Crystal  Space group  System  Functional  Remark  Result  measured
MgNi2Si2  Cmcm, #63  -  PBEsol+DMFT  -  largest long-lived d-shell local moment in the paramagnetic state 0.021 μB; highest instantaneous on-site magnetic moment of the d electrons 0.934 μB; mass enhancement m*/m 1.103  -
VRu2WN4  P3m1, #156  -  PBEsol  -  average volume per atom 9 Å³ per atom  -
LaCoH6  R-3m, #166  -  BLYP  -  calculated VBM–CBM gap 1.7 eV  -
Sr4Sb2S  I4/mmm, #139  -  PET-MAD-S 1.6 (machine-learned potential)  without LO-TO splitting  highest-frequency Γ mode without LO–TO splitting 348 1/cm  -
FeRh2In3  P4/mmm  -  PET-OMat-S (machine-learned potential)  not the ground state  average volume per atom 17 Å³ per atom  -
CePtSi  P63/mmc, #194  at the lattice parameters of CeNiSi  r2SCAN  -  N(E) within ~0.2 eV of E_F 0.905 states/eV per atom; Hill shear modulus 53.96 GPa; modulus of elasticity (Hill average) 147.8 GPa; elastic modulus C11 320.7 GPa; elastic modulus C12 213.9 GPa; elastic modulus C13 141.7 GPa  -
CrPt6Mn  P4/mmm, #123  -  PET-OMat-S (machine-learned potential)  -  ΔH_f -0.3 eV atom⁻¹  -
ordered Ga0.625Al0.375Sb  Amm2, #38  -  PET-OMAD-S (machine-learned potential)  -  ΔH_f -0.1 eV atom⁻¹  -
half-Heusler MgCuSb  -  (001) in-plane biaxial strain of +3%  r2SCAN  -  average volume per atom 20 Å³ per atom  unstrained MgCuSb (F-43m): volume = 19.55 Å³/atom (diffraction)
MnFePt2Ni4  Pmm2, #25  -  CHGNet 0.3.0 (machine-learned potential)  -  average volume per atom 12 Å³ per atom  -
GdMnRuPb2  I-4m2, #119  -  PBEsol  -  ΔH_f 0.1 eV atom⁻¹  -
Mn13Co2  C2/m, #12  under 7.5 GPa pressure  PBEsol+DMFT  -  largest long-lived d-shell local moment in the paramagnetic state 0.695 μB; highest instantaneous on-site magnetic moment of the d electrons 2.125 μB; mass enhancement m*/m 1.703  -
Co2N  Pnnm  -  SevenNet-l3i5 (machine-learned potential)  -  average volume per atom 9 Å³ per atom  volume = 9.52 Å³/atom (diffraction)
Ce2Pt4ZnPb3  P-4m2, #115  -  PBEsol  -  magnetic moment 0.1 Bohr magnetons per atom  -
Sr8SnPbO12  R-3, #148  +2% [11-20] uniaxial strain, lateral dimensions fixed  PBEsol  -  optical absorption threshold at 10 per micron 3.180 eV; R(589 nm) 14.02 %; n(589 nm) 2.197; k (589 nm) 0.000; n(193 nm) 2.301; k (193 nm) 0.839  -
GdHfN2  R-3m  -  PET-OMat-S (machine-learned potential)  without LO-TO splitting  highest-frequency Γ mode without LO–TO splitting 528 1/cm  -